The (100) surface of RbNa2TaSe4 [I-42m] (3.8 Å film) was studied in PBEsol, where its ionization potential equals 5.50 eV.

The (001) surface of CsAlSe2 [C2/c] (22.2 Å film) was studied in r2SCAN, where its theoretical minimum direct band gap equals 3.090 eV.

Within PBEsol, neutral interstitial N in AgLa3N [Cmcm] (30-atom simulation cell) is found to have a max. displacement of host atoms of 0.184 angstrom.

Rb substituting for Sr in rock-salt SrO [Fm-3m] (1 in 16) was studied in rev-vdW-DF2, where its total magnetization of the cell equals 0.998 Bohr magnetons and its largest on-site spin moment equals 0.119 Bohr magnetons.

A neutral Zn-on-Rh antisite (site 1 of 2) in ZnRh3 [I4/mmm] (32-atom simulation cell) was studied in HSE06, where its electronic DOS in a window of about ±0.4 eV centered on the Fermi energy equals 0.580 states/eV per atom.

Within r2SCAN, Mn substituting for Co in Fe9Co2Pt [P4/mmm] (1 in 4) is found to have an electronic DOS in a window of about ±0.4 eV centered on the Fermi energy of 0.485 states/eV per atom, a spin polarisation of the electronic states near the Fermi level of -33.41 %, a total magnetization of the cell of 57.92 Bohr magnetons and a largest on-site spin moment of 2.897 Bohr magnetons.

I on the Se site in rocksalt ScSe (sublattice concentration 1/16) was studied in PBEsol, where its substitution energy E_sub equals 2.22 eV.

GaAlZr12O2 [R-3] was studied in SevenNet-0 (machine-learned potential), where its E_f equals -0.71 eV atom⁻¹.

Within r²SCAN+D4, the (110) Rb2TeO2F4 surface [C2/m] (10.4 Å slab) is found to have an ionization potential of 5.93 eV.

Within DSH, Bi2BaF12 [P-1] (remark: doubtful) is found to have a theoretical largest spacing between adjacent energy levels near the Fermi level of 8.018 eV.

A neutral interstitial O atom in ZnSr4 [I4/mmm] (25-atom host supercell, Zn-rich regime) was studied in PBEsol, where its ΔEf equals -5.19 eV.

Within HSE06, Ca2C3 [Pnnm] is found to have a crystal density of 2.249 g/cm3, a ⟨dNN⟩ of 1.790 angstrom, a lattice constant a of 5.526 angstrom, a cell parameter along the b axis of 7.022 angstrom, a unit-cell edge length c of 4.421 angstrom and an average bond length from Ca to its 5 closest atoms of 2.547 angstrom.

Within PBEsol, ScCaS2 [R-3m] is found to have an electronic DOS in a window of about ±0.4 eV centered on the Fermi energy of 0.395 states/eV per atom.

Within HSE06, hexagonal VCsCl3 (remark: not the ground state) is found to have a theoretical band gap Eg of 3.26 eV.

Within HISS, the (001) Ni5Pt6Mn surface [P2/m] (6.5 Å slab) (remark: doubtful: the cells may be in different spin or electronic states, so their differences needn't come from the stated change) is found to have a magnetic moment of 1.06 μB per atom.

Within r²SCAN+rVV10, Pd on the Mo site in 2H-MoSe2 (sublattice concentration 1/8) (remark: doubtful) is found to have a total magnetization of the cell of 0.375 Bohr magnetons and a largest on-site spin moment of 0.366 Bohr magnetons.

Within vdW-DF-C09, a slab model of the (110) surface of ZnPdLa3 (slab thickness of about 10 Å, indexed in the ordered cell, La atoms nearest the surface replaced with Y) is found to have an electronic DOS in a window of about ±0.2 eV centered on the Fermi energy of 0.934 states/eV per atom.

Within HSE06, Zn2AgCuRb2S4 [C2/m] is found to have an E_mix (ref. RbAgZnS2 and RbCuZnS2, both Cmme) of -0.029 meV per atom.

Within PBEsol, a neutral Bi vacancy in Bi2EuO4Br [P4/mmm] (32-atom cell, μi = μi(pure element)) is found to have a ΔEf of 5.43 eV.

A neutral Fe vacancy in Fe2EuBaO5 [P4/mmm] (36-atom simulation cell) was studied in HSE06 (remark: not the ground state), where its total magnetization of the cell equals 54 Bohr magnetons and its largest on-site spin moment equals 5.988 Bohr magnetons.

Sn on the In site in InLiSi2O6 pyroxene (sublattice concentration 1/4) was studied in PBEsol, where its total magnetization of the cell equals 0.926 Bohr magnetons and its largest on-site spin moment equals 0.198 Bohr magnetons.

In experiments on LuFe4Al8 (I4/mmm), the ordered moment is 1.3 μB (for Fe). LuFe4Al8 [I4/mmm] was studied in HSE06, where its electronic DOS in a window of about ±0.4 eV centered on the Fermi energy equals 0.320 states/eV per atom, its spin polarisation of the electronic states near the Fermi level equals -27.94 % and its largest on-site spin moment equals 2.590 Bohr magnetons.

the (110) AuSrAs surface [I4_1md] (12.4 Å slab) was studied in r2SCAN, where its electron affinity χ equals 3.36 eV.

A neutral Ta vacancy (next to 3 Se and 3 Te) in WTaSe2Te2 [P3m1] (36-atom simulation cell) was studied in rVV10, where its electronic DOS in a window of about ±0.4 eV centered on the Fermi energy equals 0.396 states/eV per atom.

Within HSE06, Ge on the C site (site 1 of 3) in Zr6C5 [C2/m] (sublattice concentration 1/15) (remark: doubtful: it includes the strain energy of another functional's geometry) is found to have a substitution energy E_sub of 2.86 eV.

the (10-10) Zr2Hf surface [P6/mmm] (4.3 Å slab) was studied in r²SCAN+D3(BJ)-ATM, where its electronic DOS in a window of about ±0.2 eV centered on the Fermi energy equals 1.522 states/eV per atom.

Within r2SCAN, Li on the Al site (site 1 of 2) in D022 Al3Ti [I4/mmm] (sublattice concentration 1/27) is found to have a lattice constant a of 3.835 angstrom, a unit-cell edge length c of 8.530 angstrom, an average distance from the dopant site to its 12 nearest neighbors of 2.818 angstrom and a relative change in volume per atom of 0.220 %.

Fe on the Pb site (site 2 of 2) in Pb3O4 [Pbam] (sublattice concentration 1/12) was studied in LDA, where its total magnetization of the cell equals 4.011 Bohr magnetons and its largest on-site spin moment equals 3.626 Bohr magnetons.

Within r2SCAN, Rh6FeNb [P4/mmm] is found to have an electronic DOS in a window of about ±0.4 eV centered on the Fermi energy of 0.747 states/eV per atom, a spin polarisation of the electronic states near the Fermi level of 5.62 % and a largest on-site spin moment of 3.449 Bohr magnetons.

Within r2SCAN, Cu on the Ge site in a sheet of GeS (sublattice concentration 1/16) is found to have a theoretical largest spacing between adjacent energy levels near the Fermi level of 2.424 eV and a theoretical energy gap between occupied and unoccupied states of 0.000 eV.

Within PBEsol+D3(BJ), K2HOCl [P2_1/m] (remark: doubtful: it includes the strain energy of another functional's geometry) is found to have an E_f of -1.70 eV atom⁻¹.

Within rev-vdW-DF2, a sheet of InGaSSe [Cm] (3 layers) (remark: doubtful) is found to have an electron affinity χ of 4.33 eV.